First-principles data

Compound; Symmetry; Case; Functional; Remark; Result; observed
IrSr2; C2/m, monoclinic; -; HSE06; -; volume per atom 32 Å³/atom; -
ZnAu2LaGe; P4/nmm, tetragonal; -; PBEsol; doubtful; density of states N(E) averaged over approximately EF ± 0.2 eV 0.537 states/eV per atom; -
PtRhScMg; P42/mmc, tetragonal; -; HSE06; -; computed band-gap energy 0.0 eV; -
Ge2BiNbO6; R3, rhombohedral; -; mBJ; -; computed direct band gap 2.322 eV; -
PdLa4O7; C2/m, monoclinic; -1.5% uniaxial strain parallel to [100]; r2SCAN; -; "cell length a 13.20 Å; unit-cell parameter b 4.083 Å; lattice constant c 9.321 Å; density 6.959 g cm⁻³; average nearest-neighbor distance 2.235 Å; minimum distance from O to its nearest neighbors 2.022 Å"; PdLa4O7 (C2/m): a = 13.469, b = 4.026, c = 9.448 Å (diffraction, on the paper's own axes)
NaNbO3; Pm-3m; at 2 GPa; SCAN0; -; computed direct band gap 4.982 eV; NaNbO3 (Pbcm) at ambient pressure: smallest direct gap 4.45 eV (295 K, spectroscopic ellipsometry)
AgLiC2; P-6m2, hexagonal; ε_biax = +3% in the (0001) plane; HSE06+BSE; -; "lowest direct exciton binding energy 0.498 eV; lowest optically allowed excitonic transition energy 3.026 eV; refractive index at λ = 589 nm from the Bethe–Salpeter equation 2.345"; -
AlPO2Se2; P1, triclinic; -; r2SCAN; -; E_form -1.5 eV atom⁻¹; -
LaIr2AsSi; I4mm; -; PBEsol; without LO-TO splitting; maximum zone-center phonon frequency (no LO-TO splitting) 380 cm⁻¹; -
InPt3Mg4; P4/mmm, tetragonal; -; PET-OMat-S (machine-learned potential); -; compression modulus 96 GPa; -
Bi4Pt3La3; I-43d, cubic; ε_biax = -1% in the (001) plane; PET-OMAD-S (machine-learned potential); -; volume per atom 26 Å³/atom; -
K2GeCl6; I4/m, tetragonal; -; r2SCAN; -; "single-crystal elastic constant C33 20.08 GPa; single-crystal elastic constant C44 8.00 GPa; νH 0.319; longitudinal sound velocity vl (polycrystalline) 3.170 km/s; polycrystalline transverse sound velocity 1.635 km/s; θD^el 184.2 K"; -
VWTa2Te8; P3m1, trigonal; ε_biax = +1.6% in the (0001) plane; GAM; doubtful; density of states N(E) averaged over approximately EF ± 0.4 eV 0.522 states/eV per atom; -
ordered Mg0.6Hg0.4Se; I-4m2, tetragonal; ε_biax = -0.75% in the (001) plane; r2SCAN; -; electron effective mass m* 0.15 m_e; -
N (elemental nitrogen); P-1, triclinic; at a pressure of 3 GPa; PBEsol+D3; -; orientationally averaged effective hole mass (harmonic average) 4.276 m_e; -
Sr5N2Se2; C2/m, monoclinic; ε_biax = -3% in the (001) plane; PBEsol; -; "orientationally averaged effective hole mass (harmonic average) 1.589 m_e; ΔE vs. the undeformed cell 14.73 meV/atom; half-trace of the in-plane stress tensor (compression negative) -3.055 GPa"; -
Hg5S3SeTe; R3m; on the lattice of Pb5S3SeTe; r2SCAN; -; "average nearest-neighbor distance 2.563 Å; average nearest-neighbor distance at the 6-coordinate Hg site 3.182 Å"; -
SnGa2La5; I4/mcm, tetragonal; -; PBEsol; -; E_form -0.6 eV atom⁻¹; -
LaLiTe2; R-3m, rhombohedral; -; WC; -; orientationally averaged effective hole mass (harmonic average) 0.597 m_e; -
Rh4AuMg3; I41/amd; at 2.5 GPa; LDA; -; computed band-gap energy 0.0 eV; -
Pt2WS4Se2; P3m1, trigonal; -; r2SCAN+rVV10; -; "density 7.977 g cm⁻³; average nearest-neighbor distance 2.429 Å; cell length a 3.503 Å; lattice constant c 16.85 Å; average nearest-neighbor distance at the 6-coordinate W site 2.513 Å"; -
ordered Sn2ZnS1.5Se1.5; C2/m, monoclinic; -; SevenNet-l3i5 (machine-learned potential); -; E_form -0.4 eV atom⁻¹; -
Cd2KBO3F2; R32, rhombohedral; -; r2SCAN+D3(BJ); doubtful: it includes the strain energy of another functional's geometry; E_form -2.1 eV atom⁻¹; -
MoW2Se3STe2; P1, triclinic; Cm configuration, 17% heteroatomic pairs; HSE06+D3; -; volume per atom 22 Å³/atom; -